Simulation summary

Q: What does HSE06 give for a (001)-oriented tetragonal Ca8Y surface (No. 139) (8.2 Å thick layer)?
A: The calculated bandgap is 0.0 eV.

Q: What does MS0 give for a vanadium substitutional on W in tetragonal WOCl4 (No. 79) (1-in-5 replacement)?
A: The M_tot per cell is 1 Bohr magnetons and the maximum atom-resolved spin moment is 0.203 Bohr magnetons.

Task: estimate the HSE06 result for SrCa2Pt8Pd (C2/m).
Answer: N(E) within ~0.4 eV of E_F 0.472 states/eV per atom

Task: estimate the LDA result for a (001) film of Fe3Pt2 (film thickness ~9 Å, {100}-oriented with respect to the parent cubic axes, Mn in place of the outermost Fe).
Answer: magnetic moment 2.2 μB per atom

Q: What does PBEsol give for Y3Au2Ge4 (C2/m)?
A: The lowest zone-centre optic mode frequency (negative when imaginary) is 37.02 1/cm.

Task: estimate the r2SCAN result for Ca2TeF2 (Fmmm).
Answer: incompressibility 60 GPa

Q: What does PET-MAD-S 1.6 (machine-learned potential) give for orthorhombic Cu4GaGe (No. 74)?
A: The incompressibility is 118 GPa.

Task: estimate the HSE06 result for a (010)-oriented orthorhombic TeSO4 surface (No. 46) (12.3 Å thick layer).
Answer: EA 3.8 eV

Q: What does HSE12s give for a Sn substitutional on In in a sheet of InS (1-in-18 replacement)?
A: The EA is 4.5 eV.

Q: What does HISS+SOC give for a (100)-oriented tetragonal SrMg2Sn2 surface (No. 129) (7.1 Å thick layer)?
A: The EA is 2.8 eV.

Q: What does HSE06 give for a neutral vacant La site (next to 1 Ga, 3 La and 2 Si) in triclinic La8Ga2Si (No. 2) (33 atoms per supercell, pure elements as reference) (remark: doubtful: it includes the strain energy of another functional's geometry)?
A: The defect formation enthalpy ΔH_f is 0.5 eV.

Task: estimate the r²SCAN+rVV10 result for monoclinic MgSc6Ir5 (No. 12).
Answer: N(E) within ~0.4 eV of E_F 0.332 states/eV per atom

Q: What does EAM (force field) give for tetragonal Ta3Mo5 (No. 139)?
A: The second-order elastic constant C44 is 103.3 GPa, the isotropic Poisson ratio (VRH) is 0.319, the speed of sound (longitudinal, polycrystalline) is 5.334 km/s, the shear sound speed (polycrystalline) is 2.749 km/s and the Debye temperature (elastic) is 360.7 K.

Task: estimate the LDA result for the neutral Ba self-interstitial in trigonal Ba2Sr7 (No. 164) (36-site supercell).
Answer: N(E) within ~0.4 eV of E_F 1.177 states/eV per atom

Q: What does PBEsol give for a neutral vacant Y site (next to 2 Al and 4 Cl) in triclinic Y4AlCl5 (No. 2) (30 atoms per supercell, pure elements as reference)?
A: The defect formation enthalpy ΔH_f is 0.9 eV.

Task: estimate the r2SCAN result for a neutral vacant In site (site 2 of 5) in tetragonal MgIn12Sn3 (No. 123) (32-site supercell) (remark: doubtful: the cell, or its vacuum, may be too small for this result).
Answer: average outward breathing displacement of the defect's nearest neighbours -0.094 Å

Q: What does HSE06 give for Ru4Rh5 (I4/mmm)?
A: The calculated bandgap is 0.0 eV.

Q: What does HSEsol give for monoclinic Na2CdSiSe2S2 (No. 5)?
A: The conduction-band effective mass is 0.24 m₀.

Task: estimate the PBEsol result for tetragonal SrCa2Al (No. 99).
Answer: N(E) within ~0.2 eV of E_F 0.842 states/eV per atom and mean Fermi velocity ⟨v_F⟩ 3.422 10⁵ m/s

Task: estimate the LDA result for Cu2Sb-type MnAlGe (No. 129).
Answer: N(E) within ~0.4 eV of E_F 0.595 states/eV per atom, spin polarisation near the Fermi level -24.92 % and maximum atom-resolved spin moment 2.132 Bohr magnetons
Experiment gives it an ordered moment of 1.4 μB (powder, for Mn, neutron diffraction).

Task: estimate the PET-MAD-S 1.6 (machine-learned potential) result for trigonal BaSr3Si8 (No. 164).
Answer: arithmetic mean of the Voigt and Reuss shear moduli 31.90 GPa, Young's modulus (Voigt–Reuss–Hill average) 79.58 GPa, second-order elastic constant C11 108.3 GPa, second-order elastic constant C12 38.46 GPa, second-order elastic constant C13 35.97 GPa and second-order elastic constant C33 58.32 GPa

Q: What does LDA give for Pd2AuBi4 (R-3m) (remark: doubtful: it includes the strain energy of another functional's geometry)?
A: The E_f is -0.2 eV atom⁻¹.

Task: estimate the MACE-MPA-0 (machine-learned potential) result for the (010) surface of Nb2CoSi2 (C2/m) (3.7 Å film).
Answer: surface formation energy 2.4 J/m^2

Task: estimate the PBEsol result for a (110)-oriented zircon-type YbVO4 surface (9.9 Å thick layer) (remark: doubtful; 4f levels left out).
Answer: EA 5.0 eV